Computed values

Task: estimate the DFT-r2SCAN result for LiTaO3 [Amm2].
Answer: volume 12 Å3/atom
Measurements on LiTaO3 (R3c) find a volume of 10.56 Å³/atom (diffraction).

Q: What does DFT-PBE give for InGaTeSe [P2/m] (at p = 2 GPa)?
A: The volume is 25 Å3/atom.

Q: What does DFT-r2SCAN give for 6H-Ba4Ta2O9 [P63/m] (-2.4% equibiaxial strain in (0001))?
A: The volume is 17 Å3/atom.
Measurements on unstrained Ba4Ta2O9 (P63/m) find a volume of 17.83 Å³/atom (diffraction).

Q: What does DFT-PBEsol give for NaAlZr2O6 [P4/mmm]?
A: The volume is 13 Å3/atom.

Q: What does PBE+U give for Gd2La3Ir2 [C2/c]?
A: The volume is 30 Å3/atom.

Q: What does MACE-MPA-0 (machine-learned potential) give for RuIr2NbO8 [Imm2]?
A: The volume is 11 Å3/atom.

Q: What does DFT-PBE give for TmNi2Al3 [P6/mmm]?
A: The volume is 16 Å3/atom.

Task: estimate the PBE+D3(BJ) result for Sr3Fe2O5Br2 [I4/mmm] (+1% equibiaxial strain in (001)) (remark: not the ground state).
Answer: volume 16 Å3/atom
Experimentally, unstrained Sr3Fe2O5Br2 (I4/mmm) has a volume of 16.56 Å³/atom (diffraction).

Q: What does DFT-PBE give for fcc Co?
A: The volume is 11 Å3/atom.
In the lab, Co (Fm-3m) shows a volume of 11.13 Å³/atom (291 K, diffraction).

Q: What does DFT-PBE give for MnO2 [P42nm]?
A: The volume is 9 Å3/atom.
Measurements on MnO2 (P42/mnm) find a volume of 9.21 Å³/atom (diffraction).

Task: estimate the DFT-PBE result for half-Heusler YPtBi (-1% uniaxial strain parallel to [111]).
Answer: volume 25 Å3/atom

Q: What does MACE-MPA-0+D3(BJ) (machine-learned potential) give for La2ScAl3O9 [Cmmm] (at p = 4 GPa)?
A: The volume is 10 Å3/atom.

Q: What does DFT-r2SCAN give for Lu2IrNi [Fm-3m]?
A: The volume is 18 Å3/atom.

Q: What does DFT-PBEsol give for ZrSi5N8 [Pm]?
A: The volume is 11 Å3/atom.

Task: estimate the DFT-PBE result for Zn3SSeTe [P3m1] (-0.75% equibiaxial strain in (0001)).
Answer: volume 24 Å3/atom

Q: What does PW91 give for GeSi7 [P-43m]?
A: The volume is 21 Å3/atom.

Q: What does PET-OMat-S (machine-learned potential) give for TiTaGe2Si2 [F222]?
A: The volume is 15 Å3/atom.

Task: estimate the PET-OMat-S (machine-learned potential) result for Ta3Ru2Al3 [Pmm2].
Answer: volume 16 Å3/atom

Task: estimate the PET-OMat-S (machine-learned potential) result for SnGe3Se4 [Cmmm].
Answer: volume 24 Å3/atom

Q: What does non-SCC DFTB (tight binding) give for quartz (SiO2) [P3221] (-0.5% equibiaxial strain in (0001))?
A: The volume is 12 Å3/atom.
Experimentally, unstrained SiO2 (P3221) has a volume of 12.56 Å³/atom (diffraction).

Q: What does DFT-PBEsol give for Au3NbS2Te2 [Cmm2]?
A: The volume is 25 Å3/atom.

Q: What does DFT-PBE give for Y3Si6N11 [P4bm] (+2% uniaxial strain parallel to [001])?
A: The volume is 12 Å3/atom.

Q: What does DFT-r2SCAN give for Ti3Ir3Ge2Si [P3]?
A: The volume is 15 Å3/atom.

Q: What does DFT-r2SCAN give for RbO [Fm-3m]?
A: The volume is 23 Å3/atom.

Q: What does PET-OMat-S (machine-learned potential) give for LaCeNiO4 [I4mm] (-1.5% biaxial strain in the (001) plane) (remark: doubtful: it relaxed to a cell whose proportions differ from the given one's by over 8%)?
A: The volume is 13 Å3/atom.

Q: What does MACE-MPA-0 (machine-learned potential) give for CdSnO2 [R3m]?
A: The volume is 17 Å3/atom.

Task: estimate the PET-MAD-S 1.6 (machine-learned potential) result for In7P4As3 [Cm] (+2.4% equibiaxial strain in (001)).
Answer: volume 28 Å3/atom

Q: What does DFT-PBEsol give for zinc-blende InP [F-43m] (-1.5% uniaxial strain parallel to [110])?
A: The volume is 25 Å3/atom.
When unstrained InP (F-43m) is measured, the volume is 25.03 Å³/atom (diffraction).

Q: What does DFT-PBE give for Sc2In2AlGaN6 [Pm] (-1% equibiaxial strain in (010))?
A: The volume is 11 Å3/atom.

Task: estimate the rVV10 result for Ge4SSe2Te [Pm] (+0.75% biaxial strain in the (001) plane).
Answer: volume 26 Å3/atom

Q: What does PET-OMAD-S (machine-learned potential) give for Ga2Al4NSb5 [P3m1]?
A: The volume is 26 Å3/atom.

Q: What does SevenNet-l3i5 (machine-learned potential) give for antifluorite Na2Te?
A: The volume is 33 Å3/atom.
As measured, Na2Te (Fm-3m) has a volume of 32.42 Å³/atom (diffraction).